First-principles data

Q: What does HSE06 give for Ba2MnZnO2SeS (space group P3m1, No. 156) (lattice parameters set to Sr2MnZnO2SeS values)?
A: The magnetic moment is 0.62 μB/atom.

Q: What does PBEsol give for RuCo6Ag3 (space group P3m1, No. 156) (uniaxial strain ∥ [1-100]: +3.6%, transverse dimensions constant)?
A: The magnetic moment is 0.94 μB/atom.

Q: What does HSE06 give for Ta4Co7Ag (space group R-3m) (-1% uniaxial strain along [1-100])?
A: The magnetic moment is 1.35 μB/atom.

Task: estimate the PBEsol result for CoPd2PtNi4 (space group P4/mmm, No. 123).
Answer: magnetic moment 0.70 μB/atom

Task: estimate the PBEsol result for Ni5Ir (space group P4/mmm, No. 123).
Answer: magnetic moment 0.43 μB/atom

Task: estimate the r2SCAN result for MgMnCoPt (space group P-42m, No. 111).
Answer: magnetic moment 1.30 μB/atom

Task: estimate the PBEsol result for NaLiVF6 (space group P312, No. 149).
Answer: magnetic moment 0.11 μB/atom

Task: estimate the PBEsol result for NbMnNi2 (space group I4/mmm) (spins 120° spiral).
Answer: magnetic moment 0.00 μB/atom

Task: estimate the HSE06+D3(BJ) result for TaWV2S8 (space group P3m1, No. 156).
Answer: magnetic moment 0.23 μB/atom

Task: estimate the PBEsol result for MoCo4Pt (space group F-43m, No. 216).
Answer: magnetic moment 0.47 μB/atom

Task: estimate the PBEsol result for FeCoPb (space group P63/mmc, No. 194).
Answer: magnetic moment 1.12 μB/atom

Q: What does PBEsol give for MnAg3 (space group I4/mmm, No. 139) (remark: not the ground state)?
A: The magnetic moment is 1.07 μB/atom.

Task: estimate the LDA result for VFe (space group P4/nmm, No. 129).
Answer: magnetic moment 0.70 μB/atom
Experiment gives VFe (Pm-3m) a net moment of 0.41 μB/atom (roughly).

Q: What does PBEsol give for WCo4Au4 (space group Cm, No. 8)?
A: The magnetic moment is 0.37 μB/atom.

Task: estimate the r²SCAN+SOC result for VTe2 (space group P63mc, No. 186) (remark: doubtful).
Answer: magnetic moment 0.45 μB/atom

Task: estimate the PBEsol result for BaCa2CuSi2O8 (space group P-3m1, No. 164).
Answer: magnetic moment 0.07 μB/atom

Task: estimate the PBEsol result for Ti2CuAl3 (space group P63/mmc, No. 194).
Answer: magnetic moment 0.10 μB/atom

Task: estimate the vdW-DF-C09 result for CsIrF6 (space group R-3m, No. 166) (+1.5% [0001] uniaxial strain).
Answer: magnetic moment 0.25 μB/atom

Task: estimate the WC result for MnNi2Li (space group Fm-3m, No. 225) (lattice parameters set to MnPd2Li values).
Answer: magnetic moment 1.13 μB/atom

Q: What does HSE06 give for Sr3NiN2O (space group P4/mmm) (-0.75% biaxial strain in the (001) plane)?
A: The magnetic moment is 0.00 μB/atom.

Q: What does MS0 give for VSSe (space group Cm, No. 8) (FM ordering)?
A: The magnetic moment is 0.33 μB/atom.

Task: estimate the r2SCAN result for cubic perovskite BaFeO3 (+2.4% [111] uniaxial strain).
Answer: magnetic moment 0.80 μB/atom
Measurements on unstrained BaFeO3 (cubic perovskite, Pm-3m) find a saturation moment per atom of 0.7 μB (powder, in a saturating field, magnetisation).

Q: What does rVV10 give for VNi7 (space group P-6m2, No. 187) (lattice parameters set to HfNi7 values)?
A: The magnetic moment is 0.03 μB/atom.

Task: estimate the HSE12 result for MnFe5In4 (space group P4/mmm, No. 123).
Answer: magnetic moment 1.78 μB/atom